{"formula": "WS2", "sg": "P-6m2", "case": "+1.5% biaxial strain in the (0001) plane, other dimensions held", "observed": "WS2 (P-6m2): optical gap 2.01 eV (film, 1 layer, A exciton absorption peak)", "xc": "HSE06+D3", "calculated bandgap energy [eV]": 1.53}
{"formula": "W3Pt", "sg": "Pm-3n", "xc": "PBEsol+SOC", "electronic density of states near the Fermi level (within about 0.2 eV) [states/eV per atom]": 0.918}